Calculated properties

* technetium (Tc) [Fm-3m]: PBEsol bulk modulus 325 GPa; vs measured: Tc (hcp, P63/mmc): bulk modulus = 278 GPa (polycrystal, 298 K)
* NbTa2VC4 [P4/mmm]: MACE-MPA-0 (machine-learned potential) bulk modulus 343 GPa
* B3 zinc monoxide, at 6 GPa: PBEsol bulk modulus 173 GPa; vs measured: ZnO (zincite, P63mc) at ambient pressure: bulk modulus = 139.4 GPa (polycrystal, 298 K, adiabatic, 99% dense, ultrasonic interferometry)
* rhombohedral tetraaluminium tricarbide, at 12 GPa: PBEsol bulk modulus 210 GPa; vs measured: Al4C3 (R-3m) at ambient pressure: bulk modulus = 233 GPa
* ZB indium monophosphide: PBEsol bulk modulus 67 GPa; vs measured: bulk modulus = 72.5 GPa
* Sr [Fm-3m]: PBEsol bulk modulus 12 GPa; vs measured: bulk modulus = 12 GPa
* C [Fd-3m], at 8 GPa: PET-OMAD-S (machine-learned potential) bulk modulus 456 GPa; vs measured: C (diamond, Fd-3m) at ambient pressure: bulk modulus = 442 GPa
* rocksalt caesium chloride [Fm-3m]: revTPSS bulk modulus 12 GPa; vs measured: CsCl (Pm-3m): bulk modulus = 17.1 GPa (isothermal, static compression)
* WHfN2 [P-6m2]: r²SCAN bulk modulus 314 GPa
* Mg3Sb2 [P-3m1]: LDA bulk modulus 48 GPa; vs measured: bulk modulus = 38 GPa (trigonal CaAl2Si2-type, 300 K, equation of state fit to powder XRD)
* rocksalt stannous telluride [Fm-3m]: PBEsol bulk modulus 48 GPa; vs measured: bulk modulus = 37.8 GPa (isotropic average of measured elastic constants)
* RuWN [P4/nmm]: PET-MAD-S 1.6 (machine-learned potential) bulk modulus 337 GPa
* Li2PdO2 [Immm], -1.5% uniaxial strain along [010]: PBEsol bulk modulus 104 GPa
* In2AlP2Sb [I-4m2]: PBEsol bulk modulus 62 GPa
* Zr2HfC3 [I4/mmm]: PET-OMAD-S (machine-learned potential) bulk modulus 227 GPa
* Al3PAs2 [P3m1]: PET-OMAD-S (machine-learned potential) bulk modulus 72 GPa
* rock-salt PbTe [Fm-3m]: PBE bulk modulus 40 GPa; vs measured: bulk modulus = 39.8 GPa
* Ru3OsAl4 [Im-3m]: PET-OMAD-S (machine-learned potential) bulk modulus 213 GPa
* Heusler TiCu2In: LDA bulk modulus 150 GPa
* TcSi [P213]: PET-OMAD-S (machine-learned potential) bulk modulus 229 GPa
* GaAlNP [Pmm2]: PET-MAD-S 1.6 (machine-learned potential) bulk modulus 124 GPa
* ScGaN2 [P3m1]: PBEsol bulk modulus 157 GPa
* Nb3MoN4 [P-6m2]: PBEsol bulk modulus 349 GPa
* wurtzite beryllium monoxide: PBEsol bulk modulus 218 GPa; vs measured: bulk modulus = 220 GPa
* A15 Ti3Hg: PBEsol bulk modulus 132 GPa
* α-germanium(II) telluride, +1% biaxial strain in the (0001) plane: PBEsol bulk modulus 42 GPa; vs measured: unstrained GeTe (R3m): bulk modulus = 36.7 GPa (resonant ultrasound spectroscopy at room temperature)
* fcc copper: PBEsol bulk modulus 168 GPa; vs measured: bulk modulus = 137 GPa (fcc, 298 K)
* wurtzite zinc monosulfide [P6_3mc]: Stillinger-Weber (force field) bulk modulus 80 GPa; vs measured: bulk modulus = 76 GPa (single crystal)
* Ge3C [P-4m2]: PET-OMAD-S (machine-learned potential) bulk modulus 103 GPa
* Ti2TaNbC4 [P4/mmm]: MACE-MPA-0 (machine-learned potential) bulk modulus 308 GPa
* K3LiI4 [Pm-3m]: PBE bulk modulus 12 GPa
* Pb2SnSTe2 [P-3m1]: PET-OMAD-S (machine-learned potential) bulk modulus 47 GPa